First-principles data

In the lab, GaSb (F-43m) shows a formation enthalpy of -44 kJ/mol (zincblende, 298 K). When zinc-blende gallium antimonide (F$\bar{4}$3m) is calculated with LDA, the formation enthalpy is -0.14 eV/atom.
We ran HSE on Ag$_{2}$Cu$_{4}$AsPS$_{8}$ (Pm) and found that its calculated VBM–CBM gap is 1.81 eV.
We ran HSE06+D3(BJ) on InSnTe$_{3}$ (P$\bar{3}$1m) and found that its elastic constant C$_{44}$ is 7.38 GPa, its max. Γ phonon freq. (computed cell) is 217.7 cm⁻¹ and its isotropic Poisson ratio (VRH) is 0.318.
We ran r²SCAN on orthorhombic beryllium silicon nitride ((001) biaxial strain, ε = +0.8%) and found that its longest Be–neighbour distance in the first coordination sphere is 1.795 Å and its ε$_{⊥}$ (normal to the (001) plane) is -0.232 %.
When spinel magnesium indium selenide is calculated with r²SCAN, the lowest zone-center optical phonon frequency (negative if imaginary) is 43.01 cm⁻¹.
We ran GGA-PBEsol on Li$_{2}$MgGeSe$_{2}$S$_{2}$ (C2) and found that its compression modulus is 37 GPa.
When HfPd2Ag (I4/mmm) (on the lattice of HfPd2Cu) is calculated with HISS, the calculated VBM–CBM gap is 0.00 eV.
When Hg$_{3}$ZnS$_{3}$Te (Pm) is calculated with Stillinger-Weber (force field), the compression modulus is 66 GPa.
We ran GGA-PBEsol on TaIr$_{2}$Cu (I4/mmm) and found that its near-Fermi-level density of states (DOS, window half-width ≈ 0.2 eV) is 0.546 states/eV per atom, its Fermi-surface average of v$_{F}$ is 5.275 10⁵ m/s, its Hill shear modulus is 116.6 GPa, its VRH Young's modulus is 308.6 GPa, its elastic constant C$_{11}$ is 391.5 GPa and its elastic constant C$_{12}$ is 208.8 GPa.
We ran r²SCAN on Y$_{2}$Ir$_{2}$Cu (Immm) ([010] axis strained uniaxially by -1.5%) and found that its near-Fermi-level density of states (DOS, window half-width ≈ 0.2 eV) is 0.580 states/eV per atom, its E(ε) − E(0) is 1.830 meV atom⁻¹ and its stress along the uniaxial loading direction (positive for tension) is -2.005 GPa.
We ran MACE-MPA-0 (machine-learned potential) on Ta$_{5}$Pd (Cmmm) and found that its lowest zone-center optical phonon frequency (negative if imaginary) is 74.19 cm⁻¹.
When YSc$_{4}$GaN$_{6}$ (Pmmm) is calculated with GGA-PBEsol, the lowest zone-center optical phonon frequency (negative if imaginary) is -84.08 cm⁻¹.
We ran HSE on Rb$_{2}$CdZn$_{2}$O$_{4}$ (C2/m) and found that its volume is 16.3 A^3/atom.
We ran rev-vdW-DF2 on NiPdIn4 (P4/mmm) (remark: doubtful: it includes the strain energy of another functional's geometry) and found that its formation enthalpy is -0.25 eV/atom.
When TlTaF6 (R-3) is calculated with LDA, the volume is 24.1 A^3/atom.
When KCdP (P6$_{3}$/mmc) is calculated with B3LYP, the calculated VBM–CBM gap is 1.27 eV.
When Ba2SH2 (P-3m1) (at 1.5 GPa) is calculated with r2SCAN+D3(BJ) (remark: without LO-TO splitting), the ω$_{max}$(Γ) is 800 cm⁻¹.
When PMCA CZTS ((001) biaxial strain, ε = -2.4%) is calculated with r²SCAN, the ε$_{⊥}$ (normal to the (001) plane) is 2.953 %.
Experiment gives unstrained PbSe0.5Te0.5 (alloy, Fm-3m) a band gap of 0.3 eV (300 K, optical gap). We ran MN15-L on ordered PbSe$_{0.5}$Te$_{0.5}$ (Pmm2) ([010] axis strained uniaxially by +2.4%) and found that its calculated VBM–CBM gap is 0.60 eV.
We ran GGA-PBEsol on VCo (Pm$\bar{3}$m) and found that its volume is 11.6 A^3/atom.
We ran GGA-PBEsol on HfZr$_{5}$C$_{3}$N$_{3}$ (P3m1) and found that its intrinsic resistivity at 300 K is 37.4 μΩ-cm.
We ran rVV10 on PbMnBr$_{2}$I$_{2}$ (C2/m) (using the PbCdBr$_{2}$I$_{2}$ cell parameters) and found that its lowest zone-center optical phonon frequency (negative if imaginary) is 37.04 cm⁻¹.
When La$_{4}$Y$_{2}$SnSiC$_{2}$ (I4/mmm) is calculated with r²SCAN, the crystallographic density D$_{x}$ is 5.721 g cm⁻³, the nearest-neighbor distance averaged over all atoms is 2.728 Å, the unit cell dimension a is 7.320 Å, the unit cell dimension c is 9.797 Å, the mean separation ⟨d⟩ between yttrium and its 2 closest neighbors is 2.449 Å and the mean separation ⟨d⟩ between lanthanum and its 2 closest neighbors is 2.588 Å.
When MgCdZn$_{2}$S$_{4}$ (P$\bar{4}$2m) ((001) biaxial strain, ε = +1%) is calculated with GGA-PBEsol, the volume is 21.5 A^3/atom.
When CaIn$_{2}$PbBr$_{6}$ (R3) ([0001] axis strained uniaxially by +1.5%) is calculated with r²SCAN, the unit cell dimension a is 7.993 Å, the unit cell dimension c is 20.15 Å, the crystallographic density D$_{x}$ is 4.273 g cm⁻³, the nearest-neighbor distance averaged over all atoms is 2.988 Å, the minimum first-shell distance around Pb is 3.010 Å and the longest Pb–neighbour distance in the first coordination sphere is 3.046 Å.
We ran HSEsol on Pd$_{2}$CuSn$_{4}$ (R$\bar{3}$m) (applied [0001]–[1$\bar{1}$00] shear of +1.8%) and found that its near-Fermi-level density of states (DOS, window half-width ≈ 0.2 eV) is 0.283 states/eV per atom, its E(ε) − E(0) is 1.037 meV atom⁻¹ and its shear stress τ is 0.884 GPa.
When In$_{3}$GaSe$_{3}$S (R3m) is calculated with r2SCAN+D3(BJ), the unit cell dimension a is 3.914 Å, the unit cell dimension c is 49.72 Å, the crystallographic density D$_{x}$ is 5.159 g cm⁻³, the nearest-neighbor distance averaged over all atoms is 2.569 Å, the minimum first-shell distance around Ga is 2.510 Å and the longest Ga–neighbour distance in the first coordination sphere is 2.613 Å.
When In$_{2}$GaP$_{2}$Sb (I$\bar{4}$m2) is calculated with r²SCAN, the formation enthalpy is -0.28 eV/atom.
We ran optB88-vdW on Pb3SnSeTe3 (P4/mmm) (+3% biaxial strain in the (001) plane) and found that its calculated E$_{g}$^dir is 0.163 eV.
When zirconium triselenide (P2$_{1}$/m) (+2% strain along [010], no Poisson relaxation) is calculated with HSE06+D3(BJ), the lowest zone-center optical phonon frequency (negative if imaginary) is 47.42 cm⁻¹.
When TaNi$_{2}$Cu (I4/mmm) is calculated with GGA-PBEsol, the Θ$_{D}$ (elastic) is 365.3 K.
When Cs2SrRuO6 (Fm-3m) is calculated with PET-OMat-S (machine-learned potential), the Hill shear modulus is 36.00 GPa, the VRH Young's modulus is 91.91 GPa, the elastic constant C$_{11}$ is 126.0 GPa, the elastic constant C$_{12}$ is 39.89 GPa, the elastic constant C$_{44}$ is 31.94 GPa and the isotropic Poisson ratio (VRH) is 0.277.